DFT results

Compound; Symmetry; Case; Method; Remark; Result; measured
ordered In₀.₅Ga₀.₅Te(11-20) slab; R-3m; t_film = 4.2 Å; RPBE; -; ionization energy 5.09 eV; -
WTiO4; Pmn21; -; DFT-r2SCAN; -; volume 10.9 Å³/atom; -
In6P5As; P1; S substituting for P (site 4 of 5), 1 in 10; PET-MAD-S 1.6+D3(BJ) (machine-learned potential); -; substitution energy -0.56 eV; -
Ga₃ScC₃(11-20) slab; P-6m2; t_film = 5.1 Å; DFT-r2SCAN; -; density of states within about 0.2 eV of the Fermi level 0.131 states/eV per atom; -
Sn₃HfO₈(010) slab; Cmmm; t_film = 10.3 Å; HSE06@PBE; -; electron affinity 5.72 eV; -
wurtzite mercury sulfide; P6₃mc; -; DFT-PBE; -; volume 27.0 Å³/atom; HgS (F-43m): volume = 25.05 Å³/atom (diffraction)
Ta; Im-3m; (111) surface, 10.4 Å film; DFT-PBEsol; -; work function 3.93 eV; work function = 4 eV (single crystal, (111) face, linear temperature fit extrapolated to 0 K, thermionic emission)
B2NP; P3m1; (11-20) surface, 5.8 Å film; DFT-HSE06; -; computed band gap 1.67 eV; -
TiO2(B); C2/m; (100) surface, 17.6 Å film; WC; doubtful: it includes the strain energy of another functional's geometry; surface energy 0.81 J/m2; TiO2 (rutile, P42/mnm): mean surface energy = 2.2 J/m² (calorimetry)
ordered ScIn₀.₅Ga₀.₅O₃; Cm; neutral oxygen-site vacancy (next to 2 Ga), 30-atom supercell, elemental reference states; DFT-PBE; -; formation energy 4.36 eV; -
Bi4Se4I3Br; Pm; -; DFT-r2SCAN; -; mean electron effective mass 0.36 m_e; -
ordered Si₀.₂₅Ge₀.₇₅O₂; C2; -; DFT-PBE; -; "density 3.326 g/cm³; lattice constant a 7.205 Å; lattice constant b 7.196 Å; lattice constant c 7.203 Å; β of the conventional cell 90.10 °; mean distance from Si to its 4 nearest neighbours 1.636 Å"; -
monoclinic nickel diphosphide; -; -; SevenNet-l3i5 (machine-learned potential); -; volume 14.8 Å³/atom; volume = 14.50 Å³/atom (diffraction)
2H-TaS2; P63/mmc; sheet, 3 layers; PBE+D3(BJ); -; cleavage energy 0.55 J/m2; -
alpha-vanadium pentoxide; -; neutral oxygen-site vacancy (3-fold site), 28-atom supercell, V-rich conditions; DFT (LDA); doubtful: it includes the strain energy of another functional's geometry; formation energy -1.23 eV; -
LiAgCl2; P4/mmm; (110) surface, 8.0 Å film; RPBE; doubtful: it includes the strain energy of another functional's geometry; surface energy -0.08 J/m2; -
ordered Mg₀.₅Zn₀.₅SiN₂; P2₁; -; DFT-PBE; -; mean distance from N to its 2 nearest neighbours 1.760 Å; -
SnVS₂Se₂; Pm; -; PBE+D3(BJ); -; mean spacing of the layers 5.697 Å; -
monoclinic GeAs; C2/m; sheet, 2 layers; r2SCAN+D3(BJ); doubtful; mean electron effective mass 0.18 m_e; -
ordered Cd₀.₅Zn₀.₅S; R3m; copper substitutional on zinc, 1-in-7 replacement; DFT-PBEsol; doubtful: the moment doesn't fit the electron count, so bands are partly filled on this k-mesh; "computed widest gap near the Fermi level 1.163 eV; computed gap between filled and empty levels 0.000 eV"; -
B2 CoAl; -; -; EAM (force field); -; volume 13.1 Å³/atom; -
Mo₂TiSiC₄; P3m1; neutral molybdenum-site vacancy (site 3 of 4), 48 atoms per supercell; DFT (LDA); -; density of states within about 0.4 eV of the Fermi level 0.362 states/eV per atom; -
Ga₂NAs; P3m1; neutral gallium-site vacancy (3-fold site), 36-atom supercell, elemental reference states; PET-OMat-S (machine-learned potential); -; formation energy 1.18 eV; -
Sn2SiGe3; Cm; -; DFT-PBEsol; -; formation energy 0.05 eV/atom; -
InGaAlSb3; P3m1; (11-20) surface, 8.9 Å film; DFT-PBEsol; -; ionization energy 4.69 eV; -
ordered Zr₆CoAl₀.₅In₀.₅Sb; P-6; -; DFT (LDA); -; density of states within about 0.4 eV of the Fermi level 0.970 states/eV per atom; -
ordered In₀.₅Ga₀.₅Sb(11-20) slab; P3m1; t_film = 6.7 Å; DFT-PBE; -; computed smallest direct gap 0.966 eV; bulk In0.5Ga0.5Sb (alloy, F-43m): band gap = 0.43 eV
NiW(110) slab; P4/mmm; t_film = 9.3 Å; AM05; -; work function 3.93 eV; -
ordered ZnS₀.₆Se₀.₄(11-20) slab; R3m; t_film = 7.6 Å; DFT-PBE; doubtful: it includes the strain energy of another functional's geometry; surface energy 0.30 J/m2; -
ordered AsSbSe₁.₅Te₁.₅; Cm; -; PBE+D3(BJ); -; volume 26.8 Å³/atom; -
NbHf₃Sr₄O₁₂; P-1; -; SevenNet-0 (machine-learned potential); -; volume 13.8 Å³/atom; -
ordered Si₀.₅Ge₀.₅C; P4/mmm; -; PW91; -; "density of states within about 0.2 eV of the Fermi level 0.349 states/eV per atom; mean Fermi velocity 5.336 10⁵ m/s"; -